Calculated properties

## MgAgCl₃ (space group No. 11)
HISS results
calculated smallest valence-to-conduction band gap at the same k-point: 5.049 eV
direction-averaged hole mass mh (harmonic mean): 1.800 m₀

## Y₄N₂S₂Se (010) surface (space group No. 12), 5.7 Å film
r2SCAN results
calculated smallest valence-to-conduction band gap at the same k-point: 1.273 eV

## SrSbS₂I (010) surface (space group No. 11), 10.5 Å film
HISS results
calculated smallest valence-to-conduction band gap at the same k-point: 3.046 eV

## CdHg₂SSe₂ (100) surface (space group No. 36), 12.8 Å film
HSE06 results
calculated smallest valence-to-conduction band gap at the same k-point: 1.533 eV

## SiGe (100) surface (space group No. 69), 13.7 Å film, hydrogen-capped
HSE06 results
calculated smallest valence-to-conduction band gap at the same k-point: 1.453 eV

## CsPdBr₃ (010) surface (space group No. 12), 16.1 Å film
HSE12+SOC results
calculated smallest valence-to-conduction band gap at the same k-point: 3.214 eV

## α-strontium uranate (112̄0) surface, 7.8 Å film
MVS results
calculated smallest valence-to-conduction band gap at the same k-point: 2.247 eV

## Mg₂Zn₂S₃Te (010) surface (space group No. 8), 6.0 Å film
PBEsol results
calculated smallest valence-to-conduction band gap at the same k-point: 2.492 eV

## InGaBP₃ (space group No. 8)
HSE06 results
calculated smallest valence-to-conduction band gap at the same k-point: 1.432 eV

## Pb₅S₂SeTe₂ (010) surface (space group No. 44), 9.3 Å film
HSE06 results
calculated smallest valence-to-conduction band gap at the same k-point: 1.477 eV

## vanadium(V) oxyfluoride (space group No. 14), nanosheet, 1 layer
HSE06+D3(BJ) results
calculated smallest valence-to-conduction band gap at the same k-point: 5.496 eV

## Mg₂CdO₃ (010) surface (space group No. 9), 15.1 Å film
HLE17 results
calculated smallest valence-to-conduction band gap at the same k-point: 2.793 eV

## Zn₂WMoN₄ (space group No. 187)
TM results
calculated smallest valence-to-conduction band gap at the same k-point: 1.554 eV

## KTlCl₂ (110) surface (space group No. 225), 10.6 Å film
HSE06 results
calculated smallest valence-to-conduction band gap at the same k-point: 4.776 eV

## La₂STe₂ (010) surface (space group No. 36), 8.8 Å film
HSE06 results
calculated smallest valence-to-conduction band gap at the same k-point: 2.076 eV

## W₂S₂SeTe (space group No. 8), nanosheet, 2 layers
HSE06+D3 results
calculated smallest valence-to-conduction band gap at the same k-point: 1.378 eV

## double perovskite Ca₂AlNbO₆ (010) surface, 10.8 Å film
HISS results
calculated smallest valence-to-conduction band gap at the same k-point: 5.181 eV

## OsBiSe (010) surface (space group No. 14), 6.4 Å film
HSE06 results
calculated smallest valence-to-conduction band gap at the same k-point: 0.681 eV

## AgGa₂AsSe₂ (space group No. 119)
r²SCAN+D4 results
calculated smallest valence-to-conduction band gap at the same k-point: 0.399 eV

## CsAuTe (space group Pmma), (001) surface, 7.3 Å film
PBEsol results
calculated smallest valence-to-conduction band gap at the same k-point: 1.266 eV

## Al₃B₂As₅ (space group No. 160)
HSE06 results
calculated smallest valence-to-conduction band gap at the same k-point: 1.198 eV

## ZnSnPSb (space group Cc)
HSE06 results
calculated smallest valence-to-conduction band gap at the same k-point: 0.873 eV
direction-averaged hole mass mh (harmonic mean): 0.127 m₀

## BaCaZnAs2 (space group Cmc21), (110) surface, 4.2 Å film
HSEsol results
calculated smallest valence-to-conduction band gap at the same k-point: 1.803 eV

## Rb3AuSn4 (space group Pmmn), (100) surface, 14.1 Å film
r2SCAN results
calculated smallest valence-to-conduction band gap at the same k-point: 0.649 eV

## KTlCdSnTe₄ (space group No. 23)
HSE06 results
calculated smallest valence-to-conduction band gap at the same k-point: 1.925 eV

## CaS₂O₆ (space group No. 146), nanosheet, 2 layers
HSE06+D3 results
calculated smallest valence-to-conduction band gap at the same k-point: 7.501 eV

## Ag₂BiSbSe₄ (110) surface (space group No. 74), 5.7 Å film
HSE12s results
calculated smallest valence-to-conduction band gap at the same k-point: 1.761 eV

## Be₂H₃BO₅ (space group No. 1)
optPBE-vdW results
calculated smallest valence-to-conduction band gap at the same k-point: 5.881 eV

## Ca₅Pb₃ (101̄1) surface (space group No. 193), 10.4 Å film
HSE06 results
calculated smallest valence-to-conduction band gap at the same k-point: 0.274 eV

## BeZn₂STe₂ (space group No. 186)
SOGGA results
calculated smallest valence-to-conduction band gap at the same k-point: 0.492 eV

## scandium vanadate (010) surface (space group No. 13), 5.2 Å film
HISS results
calculated smallest valence-to-conduction band gap at the same k-point: 5.145 eV
expt.: bulk ScVO4 (I41/amd): optical gap 3.49 eV (77 K, lowest band of the luminescence excitation spectrum)

## ZnHfN₂ (112̄0) surface (space group No. 166), 9.9 Å film
vdW-DF3-opt1 results
calculated smallest valence-to-conduction band gap at the same k-point: 1.518 eV